Computed values

## WV4 [I4/m], under biaxial strain of +1% in the (001) plane
DFT (r2SCAN) results
unit-cell parameter a: 6.819 angstrom
unit-cell parameter c: 3.005 angstrom
density: 9.210 g/cm3
mean nearest-neighbour (NN) spacing: 2.613 angstrom
smallest first-neighbour distance of vanadium: 2.608 angstrom
largest V–ligand distance in the first coordination shell: 3.059 angstrom

## BaLaTi2O6 [P4/mmm], at p = 10 GPa
DFT (r2SCAN) results
unit-cell parameter a: 3.910 angstrom
unit-cell parameter c: 7.786 angstrom
density: 6.527 g/cm3
mean nearest-neighbour (NN) spacing: 2.102 angstrom
smallest first-neighbour distance of titanium: 1.931 angstrom
largest Ti–ligand distance in the first coordination shell: 1.962 angstrom

## IrPd2 [I4/mmm]
DFT (r2SCAN) results
unit-cell parameter a: 2.756 angstrom
unit-cell parameter c: 11.61 angstrom
density: 15.25 g/cm3
mean nearest-neighbour (NN) spacing: 2.720 angstrom
smallest first-neighbour distance of iridium: 2.720 angstrom
largest Ir–ligand distance in the first coordination shell: 2.756 angstrom

## Ba2Lu2O5 [Ima2], under biaxial strain of +1.5% in the (100) plane
DFT (r2SCAN) results
unit-cell parameter a: 16.35 angstrom
b: 6.418 angstrom
unit-cell parameter c: 6.233 angstrom
density: 7.154 g/cm3
mean nearest-neighbour (NN) spacing: 2.264 angstrom
smallest first-neighbour distance of barium: 2.661 angstrom

## Nb2RuCo3 [R-3m]
DFT (r2SCAN) results
unit-cell parameter a: 4.768 angstrom
unit-cell parameter c: 12.03 angstrom
density: 9.749 g/cm3
mean nearest-neighbour (NN) spacing: 2.530 angstrom

## Ga2TeSe [P63mc]
r2SCAN+D3(BJ) results
unit-cell parameter a: 3.918 angstrom
unit-cell parameter c: 16.52 angstrom
density: 5.234 g/cm3
mean nearest-neighbour (NN) spacing: 2.495 angstrom
smallest first-neighbour distance of tellurium: 2.619 angstrom
largest Te–ligand distance in the first coordination shell: 2.619 angstrom

## Sr2Se3 [P-1]
hybrid DFT (HSE06) results
unit-cell parameter a: 4.686 angstrom
b: 5.312 angstrom
unit-cell parameter c: 6.371 angstrom
density: 4.546 g/cm3
mean nearest-neighbour (NN) spacing: 2.854 angstrom

## Ag3Pd3InSb [Imm2], +2.4% biaxial strain in the (010) plane
DFT (r2SCAN) results
unit-cell parameter a: 4.905 angstrom
b: 4.687 angstrom
unit-cell parameter c: 12.53 angstrom
density: 10.14 g/cm3
mean nearest-neighbour (NN) spacing: 2.764 angstrom
smallest first-neighbour distance of palladium: 2.714 angstrom

## C4H16B5NO11 [P1]
HSE06+D3 results
unit-cell parameter a: 8.882 angstrom
b: 9.369 angstrom
unit-cell parameter c: 9.677 angstrom
density: 1.508 g/cm3
mean nearest-neighbour (NN) spacing: 1.149 angstrom
smallest first-neighbour distance of boron: 1.352 angstrom

## ThMn2Si2 [I4/mmm], up-up-down spin configuration
DFT (PBEsol) results
unit-cell parameter a: 3.950 angstrom
unit-cell parameter c: 10.24 angstrom
density: 8.270 g/cm3
mean nearest-neighbour (NN) spacing: 2.496 angstrom
experiment: ThMn2Si2 (I4/mmm): a = 4.021, c = 10.493 Å (diffraction)

## Cu2ZnSnSe2Te2 [P1]
DFT (PBEsol) results
unit-cell parameter a: 5.872 angstrom
b: 5.881 angstrom
unit-cell parameter c: 7.167 angstrom
density: 5.952 g/cm3
mean nearest-neighbour (NN) spacing: 2.466 angstrom

## Cu2V2Se3S3 [Pm], -1.5% axial strain in the [001] direction
r2SCAN+D3(BJ) results
unit-cell parameter a: 6.549 angstrom
b: 3.300 angstrom
unit-cell parameter c: 8.744 angstrom
density: 5.282 g/cm3
mean nearest-neighbour (NN) spacing: 2.351 angstrom
smallest first-neighbour distance of sulfur: 2.280 angstrom